First-principles data

- rhombohedral ScSbSe2Te (R3m), 2D slab, 1-layer slab: PBE+D3(BJ) (remark: doubtful) ionization energy 5.58 eV
- NiZnAl2 (P21/m), (100) surface, 12.4 Å film: BLYP (remark: doubtful: it includes the strain energy of another functional's geometry) surface energy 0.80 J/m²
- tetragonal Ba2ZrS4 (I4/mmm): DFT-PBEsol volume 27.2 Å³ per atom
- Li2NbBiO6 (R-3), (11-20) surface, 5.2 Å film: BLYP electron affinity 5.32 eV
- zinc-blende AlAs (F-43m), (110) surface, 4.1 Å film: DFT-HSE06 ionization energy 6.13 eV; vs experiment: AlAs (F-43m): ionisation energy 6 eV
- rhombohedral CrF3 (R-3c), (10-10) surface plane, 5.7 Å slab: DFT-r2SCAN largest spin moment on one atom 2.229 μB
- monoclinic Ni2GeSi (P21), (100) surface plane, 4.7 Å slab: DFT-PBE density of states within about 0.2 eV of the Fermi level 0.405 states/eV per atom
- trigonal Sn2GeSeTe2 (P3m1), (11-20) surface plane, 4.3 Å slab: SCAN calculated smallest direct gap 0.997 eV
- rhombohedral ScAlO3 (R3c): PW91 volume 10.0 Å³ per atom; vs experiment: ScAlO3 (Pnma): volume 9.30 Å³/atom (diffraction)
- AgCu2Sn (Pmmn): PET-MAD-S 1.6 (machine-learned potential) shear modulus (Hill average) 28.00 GPa, Young's modulus (Hill average) 76.82 GPa, Poisson's ratio (Hill average) 0.372, longitudinal speed of sound in a polycrystal 3.829 km/s, transverse speed of sound in a polycrystal 1.730 km/s, elastic Debye temperature 232.0 K
- rock-salt LaTe, (110) surface plane, 9.0 Å slab: DFT (LDA) (remark: doubtful) density of states within about 0.2 eV of the Fermi level 0.759 states/eV per atom
- monoclinic SrCaC2H4O6Cl2 (Cm): DFT-PBEsol volume 12.3 Å³ per atom